Computed values

Q: What does HSE06 give for a pyrite-type magnesium ditelluride(111) slab [#205] (slab thickness = 8.2 Å) (remark: doubtful: the step to a band edge, which was taken from another method's bands, may not hold here)?
A: The computed band gap is 0.00 eV.

Task: estimate the LDA result for an AlCu(101̄0) slab [#166] (slab thickness = 6.4 Å).
Answer: computed band gap 0.00 eV
When bulk AlCu (C2/m) is measured, the band gap is 0 eV (metallic, no gap).

Task: estimate the PBE result for an ordered AlP₀.₅As₀.₅(010) slab [#8] (slab thickness = 7.9 Å).
Answer: computed band gap 1.28 eV

Q: What does HSE06@PBE give for a freestanding sheet of tetragonal lead(II) oxide (2-layer)?
A: The computed band gap is 2.86 eV.
Measurements on bulk PbO (α-PbO litharge, tetragonal, P4/nmm) find a band gap of 1.92 eV.

Q: What does optB88-vdW give for a freestanding sheet of HfTe₂ (hafnium ditelluride) [#164] (1L)?
A: The computed band gap is 0.00 eV.

Q: What does HSE06@PBE give for zinc-blende BP [F-43m]?
A: The computed band gap is 1.96 eV.
Experimentally, it has a band gap of 2.2 eV (powder, optical spectroscopy).

Task: estimate the HSE06@PBE result for ordered K₀.₅Na₁.₅BaSnO₄ [#1].
Answer: computed band gap 3.15 eV

Task: estimate the r2SCAN result for ordered Ba₀.₅Sr₀.₅TiO₃ [#123].
Answer: computed band gap 2.19 eV
Experimentally, Ba0.5Sr0.5TiO3 (alloy, Pm-3m) has an optical gap of 3.96 eV (film).

Q: What does PBE0@PBE give for the (11-20) surface of Ge3SSeTe [P3m1] (4.0 Å film)?
A: The computed band gap is 2.28 eV.

Task: estimate the PBE result for the (11-20) surface of NbW2CN2 [P-6m2] (4.3 Å film).
Answer: computed band gap 0.00 eV

Q: What does LDA give for an ordered Ge₀.₅Si₀.₅O₂(100) slab [#113] (slab thickness = 4.4 Å)?
A: The computed band gap is 3.71 eV.

Q: What does PBE give for ordered NaGaSi₁.₅Ge₀.₅O₆ [#1]?
A: The computed band gap is 3.88 eV.

Q: What does vdW-DF2 give for the (11-20) surface of HgCd2ZnO4 [P3m1] (6.9 Å film)?
A: The computed band gap is 0.81 eV.

Task: estimate the PBE result for ordered Ga₀.₆Al₀.₄P [#160].
Answer: computed band gap 1.63 eV

Task: estimate the PBE+D3(BJ) result for ordered Mo₀.₂₅W₀.₇₅O₂ [#187].
Answer: computed band gap 0.35 eV

Q: What does r2SCAN+rVV10 give for ordered Sn₀.₅Ge₀.₅Se₀.₅S₀.₅ [#6]?
A: The computed band gap is 0.88 eV.

Task: estimate the WC result for a Pt₂Al₉(001) slab [#14] (slab thickness = 4.4 Å).
Answer: computed band gap 0.00 eV

Q: What does PBEsol give for ordered InAs₀.₅Sb₀.₅ [#156]?
A: The computed band gap is 0.00 eV.
In the lab, InAs0.5Sb0.5 (alloy, zinc blende, F-43m) shows a band gap of 0.11 eV (film, 5 K, magneto-infrared transmission).

Q: What does PW91 give for the (100) surface of Ta2NbC3 [C2/m] (13.3 Å film)?
A: The computed band gap is 0.00 eV.

Task: estimate the HSE06@PBE result for epsilon-molybdenum trioxide.
Answer: computed band gap 3.35 eV
In experiments on MoO3 (Pnma), the band gap is 2.9 eV.

Task: estimate the HSEsol result for ordered Mg₀.₅Zn₀.₅ScAlO₄ [#44].
Answer: computed band gap 5.49 eV

Task: estimate the HSE06@PBE result for an ordered Cd₀.₂Hg₀.₄Zn₀.₄Te(010) slab [#8] (slab thickness = 4.4 Å).
Answer: computed band gap 2.55 eV

Q: What does HSE06@PBE give for BeZnSe₂ [#122]?
A: The computed band gap is 3.40 eV.

Task: estimate the HSE06 result for a freestanding sheet of Bi₃SbSeTe₅ [#8] (1L).
Answer: computed band gap 1.32 eV

Task: estimate the PBEsol result for the (010) surface of BiSb3SeTe5 [Cm] (6.4 Å film).
Answer: computed band gap 0.00 eV

Q: What does r2SCAN give for a freestanding sheet of ordered W₀.₅Mo₀.₅O₃ [#6] (1L)?
A: The computed band gap is 1.47 eV.

Q: What does r2SCAN give for ordered Zn₀.₇₅Cd₀.₂₅Te [#186]?
A: The computed band gap is 1.71 eV.

Q: What does HSE03 give for a Hg₂MgS₂Se(100) slab [#119] (slab thickness = 8.4 Å)?
A: The computed band gap is 1.72 eV.

Task: estimate the PBE result for CuInF₄ [#12].
Answer: computed band gap 0.16 eV

Q: What does r2SCAN give for a TiSi₃C₄(112̄0) slab [#156] (slab thickness = 6.3 Å)?
A: The computed band gap is 1.33 eV.

Task: estimate the LDA result for an ordered Hf₀.₅Zr₀.₅O₂(010) slab [#7] (slab thickness = 15.1 Å).
Answer: computed band gap 3.39 eV

Task: estimate the GFN1-xTB (tight binding) result for a freestanding sheet of WSe₂ (tungsten diselenide).
Answer: computed band gap 2.04 eV